DFT results

| Crystal | Space group | Case | Functional | Remark | Result | experiment |
|---|---|---|---|---|---|---|
| wurtzite BeSe | P6$_3$mc | - | DFT-PBEsol | - | static dielectric constant 7.7 | - |
| rhombohedral ScBiAl$_2$O$_6$ | R3 | - | DFT-r2SCAN | - | hole mass (harmonic mean over directions) 1.641 m_e | - |
| tetragonal AgInSe$_2$ | I4$_1$/amd | - | r2SCAN+D3(BJ) | - | density of states within about 0.2 eV of the Fermi level 0.223 states/eV per atom | - |
| HfS$_2$ | - | atomically thin sheet, -2% uniaxial strain along a shortest lattice vector | DFT-PBEsol | - | ionization energy 6.29 eV | - |
| orthorhombic WTiO$_4$ | Cmmm | - | PET-OMAD-S (machine-learned potential) | - | volume 10.7 Å³ per atom | - |
| monoclinic PtNi$_3$Si$_4$ | Pm | -1.5% biaxial strain in the (001) plane | PET-OMat-S (machine-learned potential) | - | energy relative to the unstrained cell 4.841 meV/atom; mean in-plane stress, positive in tension -4.037 GPa | - |
| monoclinic HfSiO$_4$ | P2 | +1.5% shear strain between [001] and [010] | RPBE | - | calculated band gap 4.95 eV | unstrained HfSiO4 (amorphous): band gap = 6.0 eV |
| rhombohedral InGaZnO$_4$ | R3m | +2% biaxial strain in the (0001) plane | DFT-PBEsol | - | electron effective mass 0.18 electron masses | unstrained InGaZnO4 (R-3m): electron mass = 0.2 m_e (Seebeck coefficient against carrier density) |
| monoclinic In$_4$Ga$_2$P$_3$As$_3$ | Cm | -1% uniaxial strain along [001] | DFT-PBEsol | - | energy relative to the unstrained cell 0.498 meV/atom; uniaxial stress, positive in tension -0.605 GPa | - |
| tetragonal RuNi$_3$Si$_8$ | P4/mmm | - | MACE-MPA-0 (machine-learned potential) | without LO-TO splitting | highest zone-center phonon 337 cm⁻¹ | - |
| cubic YPd$_3$B | Pm$\bar{3}$m | - | DFT-PBEsol | - | bulk modulus 161 GPa | - |
| monoclinic ordered Zr$_{0.25}$Ti$_{0.75}$Si | P2$_1$/m | - | PET-MAD-S 1.6 (machine-learned potential) | - | bulk modulus 135 GPa | - |
| tetragonal Sr$_3$ZrTi$_2$O$_9$ | P4/mmm | +3% biaxial strain in the (001) plane, other dimensions held | DFT-PBE | - | calculated band gap 1.64 eV | - |
| monoclinic Cr$_3$MnS$_4$ | P2/m | - | PET-OMat-S (machine-learned potential) | not the ground state | shear modulus (Hill average) 41.83 GPa; Young's modulus (Hill average) 108.7 GPa | - |
| monoclinic Co$_2$CrVO$_6$ | C2 | - | PBE+U | - | lattice constant a 9.639 Å; lattice constant b 5.109 Å; lattice constant c 8.746 Å; β of the conventional cell 107.9 ° | - |
| cubic Mn$_2$Ni$_2$OF$_6$ | Fd$\bar{3}$m | - | PBE+U | - | lattice constant a 10.15 Å | - |
| orthorhombic ZnFeAlO$_4$ | Imma | - | DFT-r2SCAN | - | magnetic moment 0.00 μB per atom | - |
| tetragonal MnCl$_2$ | P4$_2$/nmc | - | PBE+D3(BJ) | not the ground state; doubtful | Poisson's ratio (Hill average) 0.337 | - |
| monoclinic TiNb$_2$N$_3$ | C2/m | -2.4% biaxial strain in the (001) plane | DFT-PBE | - | density of states within about 0.4 eV of the Fermi level 0.434 states/eV per atom; energy relative to the unstrained cell 17.27 meV/atom; mean in-plane stress, positive in tension -11.20 GPa | - |
| tetragonal Re$_3$Ir | I4/mmm | - | MACE-MPA-0 (machine-learned potential) | - | volume 14.8 Å³ per atom | - |
| Sb2FeGaO6 | R3 | -3% biaxial strain in the (0001) plane | DFT-PBEsol | doubtful | energy relative to the unstrained cell 21.45 meV/atom | - |
| NiAs-type CrSb | P63/mmc | started as Pnma | DFT-r2SCAN | - | magnetic moment 1.54 μB per atom | - |
| 18H-SiC | - | +2% biaxial strain in the (11-20) plane | DFT-PBEsol | - | energy relative to the unstrained cell 13.72 meV/atom; mean in-plane stress, positive in tension 10.40 GPa | - |
| scheelite-type AgTcO$_4$ | - | at 3 GPa | DFT-PBEsol | - | electron effective mass 0.99 electron masses | - |